1. CdPbAsSb (space group Cm): vdW-DF3-opt1 density of states within about 0.4 eV of the Fermi level 0.196 states/eV per atom
2. Fe₉Ge (space group C2/m), (010) surface, 4.0 Å thick: HSE06 hybrid DFT density of states within about 0.2 eV of the Fermi level 0.259 states/eV per atom, spin polarisation near the Fermi level 11.47 %, largest spin moment on one atom 3.267 μB
3. YTi2Rh3 (space group P4/mmm), (101) surface, 8.8 Å film: HSE06 hybrid DFT work function 3.52 eV
4. Cs2IrClBr5 (space group I4mm), (100) surface, 11.0 Å film: r2SCAN+D3(BJ)-ATM ionization energy 6.11 eV
5. Pb₄SnSe₂Te₃ (space group Imm2), (010) surface, 12.6 Å thick: DFT-LDA (remark: doubtful: it includes the strain energy of another functional's geometry) surface energy 0.22 J/m2
6. PdAgO₂ (space group C2/m), (100) surface, 5.7 Å thick: MS0 electron affinity 3.96 eV
7. Pt (space group I4/mmm): SevenNet-l3i5 (machine-learned potential) volume 16.0 Å³/atom; vs observed: Pt (Fm-3m): volume = 15.09 Å³/atom (diffraction)
8. Zr₄PtSi (space group P4/mcc): PET-MAD-S 1.6 (machine-learned potential) shear modulus (Hill average) 54.38 GPa, Young's modulus (Hill average) 141.1 GPa, elastic constant C11 186.0 GPa, elastic constant C12 92.72 GPa, elastic constant C13 69.78 GPa, elastic constant C33 209.2 GPa
9. Sn2Ge2STe3 (space group R3m), In substituting for Sn (3-fold site), 1 in 8: PET-OMat-S (machine-learned potential) substitution energy -0.08 eV
10. Na₂HgSnSe₄ (space group I-4), (100) surface, 10.1 Å thick: DFT (PBEsol) ionization energy 5.32 eV
11. UNi₄Zn (space group F-43m), substitutional Al on the Ni site, substituted fraction x = 1/16: optPBE-vdW density of states within about 0.4 eV of the Fermi level 1.659 states/eV per atom
12. Ti₃Nb₂Al₂ (space group R-3m), (0001) surface, 13.3 Å thick: r2SCAN meta-GGA surface energy 2.53 J/m2
13. Ti₄Pd (space group I4/mmm), substitutional Nb on the Ti site (next to 1 Pd and 13 Ti), substituted fraction x = 1/20: DFT (PBEsol) substitution energy -0.13 eV
14. Li₂PtAl (space group F-43m): DFT (PBEsol) density of states within about 0.2 eV of the Fermi level 0.338 states/eV per atom, mean Fermi velocity 8.660 10⁵ m/s
15. Au3Cu (space group I4/mmm), (100) surface, 5.9 Å film: DFT (PBEsol) (remark: doubtful) density of states within about 0.2 eV of the Fermi level 0.331 states/eV per atom
16. Fe₂TlSnO₆ (space group R3), substitutional Mn on the Fe site (site 2 of 2), substituted fraction x = 1/8: PBEsol+DMFT largest lasting moment of a d shell in the paramagnet 4.800 μB, largest instantaneous moment of a d shell 4.819 μB